Computed values

As substituting for Te (site 3 of 6) in MgCd2Zn3Te6 (Pmm2) (1 in 12) was studied in HSE06 hybrid DFT, where its calculated maximum bandgap in the neighbourhood of the Fermi energy equals 1.802 eV and its calculated gap between the highest occupied and lowest unoccupied levels equals 0.000 eV.
Within SCAN+rVV10, the Te_Ta defect in orthorhombic lanthanum orthotantalate (dopant: Te, 25%) is found to have a calculated maximum bandgap in the neighbourhood of the Fermi energy of 1.743 eV and a calculated gap between the highest occupied and lowest unoccupied levels of 0.254 eV.
Within evGW@r²SCAN, the N_As defect (4-fold site) in rhombohedral AlB4P3As2 (R3m) (1 out of 14) is found to have a calculated maximum bandgap in the neighbourhood of the Fermi energy of 0.930 eV and a calculated gap between the highest occupied and lowest unoccupied levels of 0.930 eV.
Within r2SCAN meta-GGA, trigonal Zn4Cd2S3Se3 (P3m1) is found to have a calculated maximum bandgap in the neighbourhood of the Fermi energy of 1.196 eV and a calculated gap between the highest occupied and lowest unoccupied levels of 1.196 eV.
The Ta_Ti defect (site 1 of 2) in orthorhombic Pt3Ti3GeSi2 (Imm2) (1 out of 12) was studied in HSE06 hybrid DFT, where its calculated maximum bandgap in the neighbourhood of the Fermi energy equals 1.548 eV and its calculated gap between the highest occupied and lowest unoccupied levels equals 0.000 eV.
tetragonal Cd4SSeTe2 (I-42m) was studied in DFT-LDA, where its calculated maximum bandgap in the neighbourhood of the Fermi energy equals 0.281 eV and its calculated gap between the highest occupied and lowest unoccupied levels equals 0.281 eV.
Within rev-vdW-DF2, Bi substituting for Nb (6-fold site) in NbSeO5 (P1) (1 in 4) is found to have a calculated maximum bandgap in the neighbourhood of the Fermi energy of 1.369 eV and a calculated gap between the highest occupied and lowest unoccupied levels of 1.369 eV.
Within HSE06 hybrid DFT, Ge substituting for B (6-fold site) in α-B (R-3m) (1 in 48) is found to have a calculated maximum bandgap in the neighbourhood of the Fermi energy of 1.623 eV and a calculated gap between the highest occupied and lowest unoccupied levels of 0.000 eV. Experiment gives undoped B (phase not stated) a band gap of 1.56 eV.
orthorhombic PbRb2Te2 (Ibam) was studied in DD-PBE0, where its calculated maximum bandgap in the neighbourhood of the Fermi energy equals 2.334 eV and its calculated gap between the highest occupied and lowest unoccupied levels equals 2.334 eV.
Within DD-RSH-CAM, a neutral Se-on-Te antisite (site 2 of 2) in Cd5SeTe4 (I-4m2) (30-atom cell) is found to have a calculated maximum bandgap in the neighbourhood of the Fermi energy of 1.440 eV and a calculated gap between the highest occupied and lowest unoccupied levels of 1.440 eV. In the lab, undoped Cd5SeTe4 (alloy, F-43m) shows a band gap of 1.43 eV (photoluminescence).
rhombohedral Ag3Cs3P2 (R-3m) was studied in r2SCAN meta-GGA, where its calculated maximum bandgap in the neighbourhood of the Fermi energy equals 1.778 eV and its calculated gap between the highest occupied and lowest unoccupied levels equals 1.778 eV.
In substituting for Nb in ferroelectric LiNbO3 (R3c) (1 in 8) was studied in HSE06 hybrid DFT, where its calculated maximum bandgap in the neighbourhood of the Fermi energy equals 2.981 eV, its calculated gap between the highest occupied and lowest unoccupied levels equals 1.227 eV, its net magnetic moment of the simulation cell (spin only) equals 2 Bohr magnetons and its maximum site-projected spin moment equals 0.577 Bohr magnetons. As measured, undoped LiNbO3 (R3c) has an optical gap of 3.8 eV (single crystal, onset of fundamental absorption, approximate).
Within DFT (PBEsol), the Nb_Cu defect in cubic copper(I) tetracyanoborate (P-43m) (1 out of 4) is found to have a calculated maximum bandgap in the neighbourhood of the Fermi energy of 1.354 eV and a calculated gap between the highest occupied and lowest unoccupied levels of 0.863 eV.
The Rb_Ba defect (6-fold site) in tetragonal Ba2Ca2PBiO (I4mm) (1 out of 10) was studied in MS-B86bl, where its calculated maximum bandgap in the neighbourhood of the Fermi energy equals 0.679 eV and its calculated gap between the highest occupied and lowest unoccupied levels equals 0.000 eV.
A two-dimensional crystal of GaIn3Se3S was studied in HISS, where its calculated maximum bandgap in the neighbourhood of the Fermi energy equals 2.687 eV and its calculated gap between the highest occupied and lowest unoccupied levels equals 2.687 eV.
monoclinic AlGaInSb3 (Pm) was studied in HSE06 hybrid DFT, where its calculated maximum bandgap in the neighbourhood of the Fermi energy equals 0.824 eV and its calculated gap between the highest occupied and lowest unoccupied levels equals 0.824 eV.
Within r2SCAN meta-GGA, a neutral Rh-on-Na antisite in NaRhSe2 (R-3m) (28-atom cell) is found to have a calculated maximum bandgap in the neighbourhood of the Fermi energy of 0.609 eV and a calculated gap between the highest occupied and lowest unoccupied levels of 0.609 eV.
A neutral O vacancy (next to 2 H) in H2NiSeO5 (C2/c) (36-atom cell) was studied in HSE06 hybrid DFT, where its calculated maximum bandgap in the neighbourhood of the Fermi energy equals 4.650 eV, its calculated gap between the highest occupied and lowest unoccupied levels equals 4.650 eV, its net magnetic moment of the simulation cell (spin only) equals 8 Bohr magnetons and its maximum site-projected spin moment equals 1.750 Bohr magnetons.
The Mg_Ge defect in tetragonal germanium(IV) sulfide (P42/nmc) (1 out of 8) was studied in DFT-LDA, where its calculated maximum bandgap in the neighbourhood of the Fermi energy equals 0.899 eV and its calculated gap between the highest occupied and lowest unoccupied levels equals 0.000 eV. Measurements on undoped GeS2 (phase not stated) find a band gap of 3.4 eV.
tetragonal zirconium oxide was studied in DSH, where its calculated maximum bandgap in the neighbourhood of the Fermi energy equals 6.553 eV and its calculated gap between the highest occupied and lowest unoccupied levels equals 6.553 eV. Experiment gives it a band gap of 5.8 eV (tetragonal).
Within B3LYP, Y4Sc3InN8 (Imm2) is found to have a calculated maximum bandgap in the neighbourhood of the Fermi energy of 1.808 eV and a calculated gap between the highest occupied and lowest unoccupied levels of 1.808 eV.
The Sr_K defect in tetragonal HgNaKTe2 (I-4m2) (1 out of 9) was studied in HSE06 hybrid DFT, where its calculated maximum bandgap in the neighbourhood of the Fermi energy equals 0.648 eV and its calculated gap between the highest occupied and lowest unoccupied levels equals 0.000 eV.
Within HSE06 hybrid DFT, monoclinic Ga6AsSb5 (C2) is found to have a calculated maximum bandgap in the neighbourhood of the Fermi energy of 0.775 eV and a calculated gap between the highest occupied and lowest unoccupied levels of 0.775 eV.
Within r²SCAN+D3(BJ), the Ge_S defect (site 2 of 3) in monoclinic titanium trisulphide (P21/m) (1 out of 24) (remark: doubtful) is found to have a calculated maximum bandgap in the neighbourhood of the Fermi energy of 0.562 eV and a calculated gap between the highest occupied and lowest unoccupied levels of 0.132 eV. As measured, undoped TiS3 (P21/m) has a band gap of 0.9 eV (77 K, photocurrent spectroscopy).
Within DSH, Sr3Bi2 (R-3c) is found to have a calculated maximum bandgap in the neighbourhood of the Fermi energy of 1.289 eV and a calculated gap between the highest occupied and lowest unoccupied levels of 1.289 eV.
Within TPSSh, CaZn2TeO6 (R3) is found to have a calculated maximum bandgap in the neighbourhood of the Fermi energy of 3.197 eV and a calculated gap between the highest occupied and lowest unoccupied levels of 3.197 eV.
Within HSE06 hybrid DFT, trigonal ZnHg3Cd2Se6 (P3m1) is found to have a calculated maximum bandgap in the neighbourhood of the Fermi energy of 0.554 eV and a calculated gap between the highest occupied and lowest unoccupied levels of 0.554 eV.
Within HSE06 hybrid DFT, rhombohedral Zn5CdMgO7 (R3m) is found to have a calculated maximum bandgap in the neighbourhood of the Fermi energy of 2.021 eV and a calculated gap between the highest occupied and lowest unoccupied levels of 2.021 eV.
monoclinic Ga4BaO7 (C2/c) was studied in DSH, where its calculated maximum bandgap in the neighbourhood of the Fermi energy equals 6.209 eV and its calculated gap between the highest occupied and lowest unoccupied levels equals 6.209 eV.
Within DFT (PBEsol), Se substituting for F (2-fold site) in Rb2CrF5 (P4/mmm) (1 in 20) is found to have a calculated maximum bandgap in the neighbourhood of the Fermi energy of 0.946 eV and a calculated gap between the highest occupied and lowest unoccupied levels of 0.000 eV.
monoclinic Nb2AlScO8 (Cm) was studied in DD-r²SCANH, where its calculated maximum bandgap in the neighbourhood of the Fermi energy equals 5.998 eV and its calculated gap between the highest occupied and lowest unoccupied levels equals 5.998 eV.
Within WC, Na2GeS3 (P21/c) is found to have a calculated maximum bandgap in the neighbourhood of the Fermi energy of 2.581 eV and a calculated gap between the highest occupied and lowest unoccupied levels of 2.581 eV.